AuCaB (#187) by PET-OMat-S (machine-learned potential) => formation energy per atom -0.1 eV per atom
ZnHgSTe (#24), [001] axis strained uniaxially by +0.75% by DFT-LDA => strain-induced change in total energy 0.166 meV/atom, longitudinal stress in uniaxial tension (+) or compression (−) 0.278 GPa
PbSe$_2$ (#140), -0.75% isotropic strain within the (001) plane by r2SCAN meta-GGA => length of lattice vector a 6.428 Å, c-axis length 7.859 Å, density 7.470 g/cc, average nearest-neighbor distance 2.648 Å, shortest Pb–neighbor distance in the first coordination shell 3.194 Å, maximum first-shell bond length around lead 3.194 Å; vs experiment: unstrained PbSe2 (I4/mcm): a = 6.427, c = 7.703 Å (powder X-ray diffraction)
Al$_4$Co$_5$Si (#123) by AM05 => formation energy per atom -0.6 eV per atom